First-principles data

DFT (r2SCAN) gives VTaCN [P31m] (ε_[112̄0] = +1.5%, uniaxial) a cell length c of 5.503 Å, a volumetric mass density of 10.53 g/cm^3, a ⟨d_NN⟩ of 2.141 Å, a shortest center-to-vertex distance in the V coordination polyhedron of 2.109 Å, a longest V bond length in the first coordination shell of 2.162 Å and an avg. transverse strain ε_T of -0.308 %.
DFT-PBEsol gives TiNbHf₂O₈ [P4̄2m] (biaxially strained by -0.75% in the (001) plane) (remark: doubtful: the cell may not be fully relaxed) a cell length c of 4.982 Å, a shortest center-to-vertex distance in the Ti coordination polyhedron of 1.861 Å and a longest Ti bond length in the first coordination shell of 1.861 Å.
DFT-PBE predicts that PtAuIn2Ge2 [R-3m] (+0.8% uniaxial strain along [11-20]) has a cell length c of 23.84 Å, a volumetric mass density of 9.630 g/cm^3, a ⟨d_NN⟩ of 2.721 Å, a shortest center-to-vertex distance in the In coordination polyhedron of 2.759 Å, a longest In bond length in the first coordination shell of 3.523 Å and an avg. transverse strain ε_T of -0.362 %.
DFT-PBE gives Ba₃SiSe [P3m1] (remark: doubtful) a cell length c of 8.624 Å and a mean bond length between the Ba site and its 10 nearest neighbours of 3.697 Å.
DFT-PBE gives TaTiO₄ [I4̄m2] (ε_[100] = -2%, uniaxial) a cell length c of 9.998 Å, a volumetric mass density of 6.373 g/cm^3, a ⟨d_NN⟩ of 1.984 Å, a shortest center-to-vertex distance in the O coordination polyhedron of 1.972 Å, a longest O bond length in the first coordination shell of 2.136 Å and an avg. transverse strain ε_T of 0.990 %.
DFT-PBE gives Ta₂CN [P4/nmm] (biaxially strained by +3% in the (100) plane) a cell length c of 9.211 Å, a volumetric mass density of 14.05 g/cm^3, a ⟨d_NN⟩ of 2.222 Å, a shortest center-to-vertex distance in the C coordination polyhedron of 2.209 Å, a longest C bond length in the first coordination shell of 2.244 Å and a strain component in the direction normal to (100) of -2.075 %.
DFT (r2SCAN) predicts that B₃P₂As [I4̄m2] (ε_[100] = -1%, uniaxial) has a cell length c of 13.89 Å, a volumetric mass density of 3.840 g/cm^3, a ⟨d_NN⟩ of 1.979 Å, a shortest center-to-vertex distance in the As coordination polyhedron of 2.035 Å, a longest As bond length in the first coordination shell of 2.043 Å and an avg. transverse strain ε_T of 0.112 %.
DFT-PBEsol predicts that CuNi₄Co₃ [P3m1] (biaxially strained by -3% in the (101̄0) plane) has a cell length c of 15.61 Å, a volumetric mass density of 9.717 g/cm^3, a ⟨d_NN⟩ of 2.381 Å, a shortest center-to-vertex distance in the Cu coordination polyhedron of 2.383 Å, a longest Cu bond length in the first coordination shell of 2.487 Å and a strain component in the direction normal to (101̄0) of 2.646 %.
DFT (r2SCAN) predicts that Ru₈Nb₄TaTi₃ [P4mm] (biaxially strained by +1% in the (100) plane) has a cell length c of 26.38 Å, a volumetric mass density of 10.09 g/cm^3, a ⟨d_NN⟩ of 2.683 Å, a shortest center-to-vertex distance in the Nb coordination polyhedron of 2.709 Å, a longest Nb bond length in the first coordination shell of 3.437 Å and a strain component in the direction normal to (100) of -0.740 %.
PBE+D3(BJ) predicts that SnO [Pmn2₁] (remark: doubtful) has a cell length c of 3.911 Å.
DFT-PBE predicts that InCuPt₂ [P4/mmm] (ε_[100] = +2%, uniaxial) has a cell length c of 3.801 Å, a volumetric mass density of 14.80 g/cm^3, a ⟨d_NN⟩ of 2.775 Å, a shortest center-to-vertex distance in the Pt coordination polyhedron of 2.775 Å, a longest Pt bond length in the first coordination shell of 2.898 Å and an avg. transverse strain ε_T of -0.721 %.
In the lab, unstrained Cu2ZnSnSe4 (I-42m) shows a = 5.688, c = 11.401 Å (powder XRD). In the lab, unstrained Cu2ZnSnSe4 (stannite, I-42m) shows a density of 5.67 g/cm³ (298 K). DFT (r2SCAN) gives Cu2ZnSnSe4 [I-42m] (+0.8% uniaxial strain along [100]) a cell length c of 11.39 Å, a volumetric mass density of 5.621 g/cm^3, a ⟨d_NN⟩ of 2.440 Å, a shortest center-to-vertex distance in the Se coordination polyhedron of 2.409 Å, a longest Se bond length in the first coordination shell of 2.587 Å and an avg. transverse strain ε_T of -0.304 %.
DFT-PBEsol gives Sr2HfRuO6 [I4/m] (+2% biaxial strain in the (100) plane) a cell length c of 8.201 Å, a volumetric mass density of 7.055 g/cm^3, a ⟨d_NN⟩ of 2.123 Å, a shortest center-to-vertex distance in the Hf coordination polyhedron of 2.047 Å, a longest Hf bond length in the first coordination shell of 2.083 Å and a strain component in the direction normal to (100) of -1.683 %.
rev-vdW-DF2 gives GaN [P63/mmc] (at 2 GPa) (remark: doubtful) a cell length c of 6.637 Å.
When unstrained Nb3CrS6 (sqrt3 x sqrt3 Cr-intercalated 2H-NbS2, P6322) is measured, a = 5.74, c = 12.108 Å (293 K, single crystal X-ray diffraction). DFT-PBEsol gives Nb₃CrS₆ [P6₃22] (biaxially strained by +1% in the (101̄0) plane) a cell length c of 12.00 Å, a volumetric mass density of 5.095 g/cm^3, a ⟨d_NN⟩ of 2.404 Å, a shortest center-to-vertex distance in the S coordination polyhedron of 2.378 Å, a longest S bond length in the first coordination shell of 2.494 Å and a strain component in the direction normal to (101̄0) of -0.428 %.
DFT-PBEsol gives SnRbCsF₆ [P3m1] (biaxially strained by -1% in the (101̄0) plane) a cell length c of 4.859 Å, a volumetric mass density of 4.667 g/cm^3, a ⟨d_NN⟩ of 2.211 Å, a shortest center-to-vertex distance in the Sn coordination polyhedron of 1.989 Å, a longest Sn bond length in the first coordination shell of 1.995 Å and a strain component in the direction normal to (101̄0) of 0.838 %.
DFT-PBEsol gives MgCaO2 [R-3m] (+2% biaxial strain in the (11-20) plane) a cell length c of 15.94 Å, a volumetric mass density of 3.404 g/cm^3, a ⟨d_NN⟩ of 2.225 Å, a shortest center-to-vertex distance in the O coordination polyhedron of 2.185 Å, a longest O bond length in the first coordination shell of 2.355 Å and a strain component in the direction normal to (112̄0) of -1.160 %.
PBE+D3(BJ) gives CuSnO₂ [P4mm] (remark: doubtful) a cell length c of 4.131 Å.
DFT-PBE gives Pb₅S₄Se [R3̄m] (ε_[11̄00] = +1.6%, uniaxial) a cell length c of 52.07 Å, a volumetric mass density of 7.416 g/cm^3, a ⟨d_NN⟩ of 3.017 Å, a shortest center-to-vertex distance in the Se coordination polyhedron of 3.091 Å, a longest Se bond length in the first coordination shell of 3.097 Å and an avg. transverse strain ε_T of -0.480 %.
DFT-PBE predicts that TaFeBa₂O₆ [P4/mmm] (ε_[100] = +1.2%, uniaxial) (remark: not the ground state) has a cell length c of 8.490 Å, a volumetric mass density of 7.225 g/cm^3, a ⟨d_NN⟩ of 2.164 Å, a shortest center-to-vertex distance in the Ba coordination polyhedron of 2.794 Å, a longest Ba bond length in the first coordination shell of 3.081 Å and an avg. transverse strain ε_T of -0.371 %.
Experimentally, unstrained ZnS (phase not stated) has a density of 4.1 g/cm³ (Ag-activated, small amount). Experimentally, unstrained ZnS (wurtzite 10H, P63mc) has a = 3.824, c = 31.2 Å. DFT-PBEsol gives 10H-ZnS (biaxially strained by +1.6% in the (101̄0) plane) a cell length c of 31.45 Å, a volumetric mass density of 4.129 g/cm^3, a ⟨d_NN⟩ of 2.327 Å, a shortest center-to-vertex distance in the Zn coordination polyhedron of 2.326 Å, a longest Zn bond length in the first coordination shell of 2.346 Å and a strain component in the direction normal to (101̄0) of -1.287 %.
As measured, unstrained NiCaGeH (P4/nmm) has a = 3.999, c = 7.76 Å (diffraction). DFT-PBEsol predicts that NiCaGeH [P4/nmm] (biaxially strained by +0.5% in the (100) plane) has a cell length c of 7.599 Å, a volumetric mass density of 4.822 g/cm^3, a ⟨d_NN⟩ of 2.304 Å, a shortest center-to-vertex distance in the H coordination polyhedron of 2.286 Å, a longest H bond length in the first coordination shell of 2.292 Å and a strain component in the direction normal to (100) of -0.235 %.
DFT (LDA) gives Zn₄CdMgS₆ [R3m] (biaxially strained by -0.5% in the (112̄0) plane) a cell length c of 56.55 Å, a volumetric mass density of 4.103 g/cm^3, a ⟨d_NN⟩ of 2.315 Å, a shortest center-to-vertex distance in the S coordination polyhedron of 2.283 Å, a longest S bond length in the first coordination shell of 2.477 Å and a strain component in the direction normal to (112̄0) of 0.483 %.
As measured, unstrained MnTe (NiAs type, P63/mmc) has a = 4.12, c = 6.7 Å (composition may deviate from nominal). DFT-PBEsol gives MnTe [P6₃/mmc] (biaxially strained by -1.5% in the (0001) plane) (remark: doubtful) a cell length c of 6.259 Å.
DFT-PBEsol gives Ge₆O [P3̄1m] (pressure: 5 GPa) (remark: doubtful) a cell length c of 4.682 Å.
DFT-PBE predicts that Ga2BAs3 [P3m1] (+2.4% biaxial strain in the (10-10) plane) has a cell length c of 9.793 Å, a volumetric mass density of 4.873 g/cm^3, a ⟨d_NN⟩ of 2.301 Å, a shortest center-to-vertex distance in the As coordination polyhedron of 2.108 Å, a longest As bond length in the first coordination shell of 2.544 Å and a strain component in the direction normal to (101̄0) of -1.360 %.
When unstrained CaK2C2O6 (bütschliite, R-3m) is measured, the density is 2.61 g/cm³ (X-ray density). When unstrained CaK2C2O6 (R-3m) is measured, a = 5.387, c = 18.16 Å (diffraction). DFT-PBEsol predicts that bütschliite CaK₂C₂O₆ (ε_[11̄00] = +3%, uniaxial) has a cell length c of 17.79 Å, a volumetric mass density of 2.606 g/cm^3, a ⟨d_NN⟩ of 1.664 Å, a shortest center-to-vertex distance in the O coordination polyhedron of 1.297 Å, a longest O bond length in the first coordination shell of 1.298 Å and an avg. transverse strain ε_T of -0.915 %.
DFT-PBEsol predicts that Sn₂RbPCl₆ [P4/mmm] (biaxially strained by +2.4% in the (100) plane) has a cell length c of 11.05 Å, a volumetric mass density of 2.991 g/cm^3, a ⟨d_NN⟩ of 2.899 Å, a shortest center-to-vertex distance in the P coordination polyhedron of 3.774 Å, a longest P bond length in the first coordination shell of 4.097 Å and a strain component in the direction normal to (100) of -0.672 %.
Experiment gives unstrained MoP (P-6m2) a density of 7.34 g/cm³. Experiment gives unstrained MoP (WC type, P-6m2) a = 3.23, c = 3.2 Å. DFT-PBE predicts that MoP [P-6m2] (-3% biaxial strain in the (10-10) plane) has a cell length c of 3.099 Å, a volumetric mass density of 7.507 g/cm^3, a ⟨d_NN⟩ of 2.421 Å, a shortest center-to-vertex distance in the Mo coordination polyhedron of 2.421 Å, a longest Mo bond length in the first coordination shell of 2.442 Å and a strain component in the direction normal to (101̄0) of 2.661 %.
Experimentally, unstrained CsGeCl3 (hexagonal) has a density of 3.15 g/cm³ (298 K). DFT-PBE predicts that rhombohedral CsGeCl3 [R3m] (-0.75% uniaxial strain along [1-100]) has a cell length c of 9.755 Å, a volumetric mass density of 3.089 g/cm^3, a ⟨d_NN⟩ of 2.698 Å, a shortest center-to-vertex distance in the Cs coordination polyhedron of 3.852 Å, a longest Cs bond length in the first coordination shell of 4.013 Å and an avg. transverse strain ε_T of 0.231 %.
DFT (r2SCAN) predicts that Zn₆K₂O₇ [P4₂/mnm] (biaxially strained by -0.75% in the (100) plane) has a cell length c of 3.301 Å, a volumetric mass density of 4.962 g/cm^3, a ⟨d_NN⟩ of 2.038 Å, a shortest center-to-vertex distance in the O coordination polyhedron of 1.861 Å, a longest O bond length in the first coordination shell of 2.072 Å and a strain component in the direction normal to (100) of 1.154 %.
DFT-PBE predicts that SnGeSeTe [R3m] (biaxially strained by +0.5% in the (112̄0) plane) has a cell length c of 21.81 Å, a volumetric mass density of 5.822 g/cm^3, a ⟨d_NN⟩ of 2.865 Å, a shortest center-to-vertex distance in the Se coordination polyhedron of 2.862 Å, a longest Se bond length in the first coordination shell of 3.139 Å and a strain component in the direction normal to (112̄0) of -0.246 %.